Calculated properties

[TM] (001) CaZnO₂ surface (Pnma, orthorhombic), slab thickness = 10.7 Å: ionisation energy = 5.92 eV
[r²SCAN+D3(BJ)] HfPt₂O₆ (P3̄1m, trigonal): electron effective mass m* = 0.79 m0
[DFT (r2SCAN)] AlVO4 (Cmcm): elastic Debye temperature θ_D = 679.2 K
[BEEF-vdW] (010) FrSeO₂F surface (P2₁/m, monoclinic), slab thickness = 9.9 Å (remark: doubtful: it includes the strain energy of another functional's geometry): surface energy σ = 0.22 J/m2
[DFT (r2SCAN)] In₂Ga₂SnO₈ (C2/m, monoclinic), neutral point defect Vac_O (next to 3 Ga and 1 In), 39 atoms per supercell: computed largest energy gap near the Fermi level = 1.303 eV, computed energy separation between the highest filled and lowest empty states = 1.303 eV
[MACE-MPA-0 (machine-learned potential)] MgAg2Sn (P4/mmm), Pb substituting for Sn, 1 in 8: energy of substitution = 0.34 eV
[DFT (r2SCAN)] BaSr₃Zn₂ (C2/m, monoclinic): average volume per atom = 42.6 Å³ per atom
[r²SCAN+rVV10] MoPtNi₂ (I4/mmm, tetragonal), neutral point defect Vac_Pt, 32 atoms per supercell: density of states within about 0.4 eV of the Fermi energy = 0.837 states/eV per atom
[HISS] Ta₈Nb₃ (C2/m, monoclinic): density of states within about 0.4 eV of the Fermi energy = 1.065 states/eV per atom
[PET-OMat-S (machine-learned potential)] (112̄0) CoPt₃Ni₃ surface (R3m, rhombohedral), slab thickness = 4.0 Å: surface energy σ = 2.17 J/m2
[hybrid DFT (HSE06)] KAuO₂ (potassium aurate(III)) (Cmcm, orthorhombic): average volume per atom = 19.7 Å³ per atom; vs measured: KAuO2 (Pmmm): volume = 15.75 Å³/atom (diffraction)
[DFT-LDA] (001) AgCu surface (Cmmm, orthorhombic), slab thickness = 4.1 Å (remark: doubtful: the k-mesh, or the interpolation on it, may be too coarse): density of states within about 0.2 eV of the Fermi energy = 0.341 states/eV per atom
[hybrid DFT (HSE06)] (100) Pt₄Pd₃Sb surface (I4/mmm, tetragonal), slab thickness = 7.9 Å: density of states within about 0.2 eV of the Fermi energy = 0.766 states/eV per atom
[DFT (PBEsol)] MnNi14As (P4/mmm), neutral Ni vacancy (site 1 of 5), 32-atom cell (remark: doubtful): total spin moment per cell = 18.39 Bohr magnetons
[DFT (PBEsol)] (001) Ca₂PN₃ surface (Cmce, orthorhombic), slab thickness = 11.2 Å: surface energy σ = 1.21 J/m2
[hybrid DFT (HSE06)] (112̄0) TaNb₂C₂ surface (R3̄m, rhombohedral), slab thickness = 9.4 Å: work function Φ = 3.29 eV
[hybrid DFT (HSE06)] (100) YRh₂As₂ surface (P4/nmm, tetragonal), slab thickness = 6.2 Å: work function Φ = 4.28 eV
[DFT-LDA] Rh4CoNi5 (C2/m): density of states within about 0.2 eV of the Fermi energy = 1.755 states/eV per atom, spin polarization P close to the Fermi level = -13.76 %, largest single-site spin moment (m_max) = 1.553 Bohr magnetons
[HLE17] KVCl6 (F-43m), W substituting for V, 1 in 4: total spin moment per cell = 1 Bohr magnetons, largest single-site spin moment (m_max) = 0.552 Bohr magnetons
[DFT (r2SCAN)] TaFe₂Sn (Fm3̄m, cubic), neutral point defect Vac_Sn, 32 atoms per supercell (remark: not the ground state): density of states within about 0.4 eV of the Fermi energy = 0.573 states/eV per atom, spin polarization P close to the Fermi level = -39.46 %, total spin moment per cell = 32.04 Bohr magnetons, largest single-site spin moment (m_max) = 2.839 Bohr magnetons
[vdW-DF-C09] TiMnGa₄ (P4/mmm, tetragonal), vanadium substituting for titanium, 1 in every 4 substituted: spin polarization P close to the Fermi level = 2.61 %, total spin moment per cell = 0.153 Bohr magnetons, largest single-site spin moment (m_max) = 0.323 Bohr magnetons
[hybrid DFT (HSE06)] SnS (tin(II) sulfide) (I4/m, tetragonal), (110) slab, slab thickness = 11.8 Å: ionisation energy = 5.69 eV; vs measured: SnS (Pnma): ionisation energy = 4.71 eV (single crystal, 300 K, XPS)
[vdW-DF-cx] (101̄0) Ca₂Cu₃ surface (P3̄m1, trigonal), slab thickness = 10.6 Å: surface energy σ = 1.37 J/m2
[DFT (r2SCAN)] RuB (ruthenium monoboride) (P6₃/mmc, hexagonal), (101̄0) slab, slab thickness = 9.8 Å: mean nearest-neighbour (NN) spacing = 2.125 Å, vertical distance between the film's topmost and bottommost nuclei = 8.540 Å, shortest interatomic contact = 2.081 Å